[HSE06 hybrid DFT] Tl3Zn2F7 (space group No. 65): calculated minimum direct band gap = 4.49 eV
[DFT (PBE)] antiperovskite Li3OBr (space group Pm-3m): magnetic moment per atom = 0.0 μB per atom
[HSE06 hybrid DFT] K2CuAs (space group No. 63): calculated band gap E_g = 1.9 eV
[r2SCAN meta-GGA] Li5Ni3O8 (space group No. 10): atomic volume = 8 Å³ per atom
[r2SCAN meta-GGA] Rh5Pt3Ge4 (space group Pm): magnetic moment per atom = 0.0 μB per atom
[r2SCAN meta-GGA] Ba3PbHfO6 (space group R-3c): formation energy from the elements = -2.8 eV/atom
[r2SCAN+U] BaCo2O3 (space group No. 44): crystallographic density D_x = 6.30 g cm⁻³, E_hull (compound itself excluded from the hull) = 1 meV atom⁻¹
[HSE06 hybrid DFT] RbVO3 (space group No. 57): calculated minimum direct band gap = 4.73 eV; vs experimental value: band gap 3.1 eV (powder, 295 K, diffuse reflectance)